First-principles data

Calculations on CaZrO3 (space group Amm2) with vdW-DF yield an atomic volume of 15 Å³/atom. Experimentally, CaZrO3 (Pm-3m) has a volume of 12.99 Å³/atom (diffraction). Calculations on MoW₂S₂Se₂Te₂ (space group #156) ((0001) plane strained biaxially by +1.5%) with r2SCAN+D3(BJ) yield a lattice strain perpendicular to the (0001) planes of -0.530 %. Calculations on NiZrSi₂ (space group #63) with MACE-MPA-0 (machine-learned potential) yield a bulk elastic modulus of 151 GPa. Calculations on ZrSiS (space group #129) ((110) plane strained biaxially by -1%) with r2SCAN yield an atomic volume of 17 Å³/atom. In the lab, unstrained ZrSiS (P4/nmm) shows a volume of 16.95 Å³/atom (diffraction). With PET-OMat-S+D3(BJ) (machine-learned potential), we obtain for ordered MgSi₀.₅Ge₀.₅PAs (space group #1) (ordering with P1 symmetry, 58% of pairs unlike) a ΔHf of -0.3 eV atom⁻¹. Calculations on CoMn₇ (space group #166) with HSE06 yield a ΔHf of 0.2 eV atom⁻¹. With MACE-MPA-0 (machine-learned potential), we obtain for AlLa₄SiNO₈ (space group #14) a lowest optical phonon frequency at Γ (imaginary shown as negative) of 67.35 cm-1. With r2SCAN+D3(BJ), we obtain for C₅H₁₂Cl₂N₄OZn (space group #2) (under 1.5 GPa) a longest Zn–X distance (X = first-shell neighbor) of 2.267 Å and a volume change of -8.773 %. Calculations on In₃ScC₃ (space group #194) with HSE06 yield a calculated electronic band gap of 1.1 eV. Calculations on Ca₂SF₂ (space group #164) with r2SCAN yield a calculated electronic band gap of 4.0 eV. Calculations on C10H4N4S4 (space group P21/c) (at 6 GPa) with LDA yield a directional harmonic mean hole mass ⟨1/mh*⟩⁻¹ of 0.849 m_e. Calculations on Mg3Cd2HgSe6 (space group P3m1) (at 4 GPa) with r2SCAN yield an electron effective mass of 0.15 m_e. With rigid-ion Morse (force field), we obtain for Sc2SiO5 (space group Pnma) an atomic volume of 13 Å³/atom. With PBEsol, we obtain for ScGa2AlN4 (space group Pmm2) a 193 nm refractive index of 2.110, an absorption index k at 193 nm of 1.855 and an isotropically averaged refractive index n(λ → ∞) of 2.449. Calculations on C13H12N2O2 (space group P-1) (+1.6% biaxial strain in the (001) plane) with r2SCAN+D3(BJ) yield a calculated electronic band gap of 2.5 eV. With MACE-MPA-0 (machine-learned potential), we obtain for Hf2TaPtSi4 (space group Pmm2) (remark: doubtful: it relaxed to a cell whose proportions differ from the given one's by over 8%) a lowest optical phonon frequency at Γ (imaginary shown as negative) of -35.89 cm-1.